Computed values

BaLa2PtO5 in P4/mbm; HSE06; calculated minimum direct band gap 3.99 eV
Ag1 Na3 O2 in Ibam; HSE06; calculated minimum direct band gap 2.48 eV; calculated band-gap energy (incl. SOC) 2.26 eV; mass density 3.95 g/cm3; energy above the convex hull of competing phases -19 meV/atom
Ba1 Ca1 P2 Zn1 in Cmc21; HSE06; calculated minimum direct band gap 1.33 eV; calculated band-gap energy (incl. SOC) 1.18 eV
K2AsP2 in Fddd; HSE06; calculated minimum direct band gap 1.48 eV
Ag2HgSnTe3S in Cm; HSE06; calculated minimum direct band gap 0.57 eV; calculated band-gap energy (incl. SOC) 0.41 eV
Cu2 Ga2 Se1 Te3 in C2; HSE06; calculated minimum direct band gap 1.27 eV; calculated band-gap energy (incl. SOC) 1.08 eV
chalcopyrite CdSiAs2; HSE06; calculated minimum direct band gap 1.32 eV; calculated band-gap energy (incl. SOC) 1.27 eV [measured: band gap 1.55 eV (chalcopyrite), band gap 1.55 eV]
Al1 O4 Ta1 in C2/m; HSE06; calculated minimum direct band gap 6.11 eV; calculated band-gap energy (incl. SOC) 5.78 eV
AgCdInS3 in C2221; HSE06+D3; calculated minimum direct band gap 1.70 eV; calculated band-gap energy (incl. SOC) 1.69 eV; mass density 4.98 g/cm3; energy above the convex hull of competing phases 2 meV/atom
Cl5 I1 La2 in Cm; HSE06; calculated minimum direct band gap 4.77 eV; calculated band-gap energy (incl. SOC) 4.56 eV
Co1 La1 O3 in Pnma; HSE06; calculated minimum direct band gap 2.66 eV [measured: Co1 La1 O3 (perovskite, R-3c): band gap 0.8 eV (approximate value)]
Ge1 In2 Te1 in I-42d; HSEsol; calculated minimum direct band gap 0.49 eV; mass density 5.64 g/cm3; energy above the convex hull of competing phases 15 meV/atom
wurtz-stannite Li2CdSnS4; HSE06; calculated minimum direct band gap 3.10 eV [measured: optical gap 3.26 eV (diffuse-reflectance spectroscopy)]
Mo2 Se3 Te1 in P3m1; HSE06+D3; calculated minimum direct band gap 1.60 eV; calculated band-gap energy (incl. SOC) 0.92 eV; mass density 7.78 g/cm3; energy above the convex hull of competing phases 19 meV/atom [measured: Mo2 Se3 Te1 (alloy, P63/mmc): optical gap 1.42 eV (1 layer, photoluminescence peak)]
Ba2 F2 Fe2 O1 S2 in I4/mmm; r2SCANh; calculated minimum direct band gap 2.27 eV; calculated band-gap energy (incl. SOC) 2.20 eV; mass density 5.17 g/cm3; energy above the convex hull of competing phases 11 meV/atom
Li2 S3 Si1 in Cmc21; HSE06; calculated minimum direct band gap 4.35 eV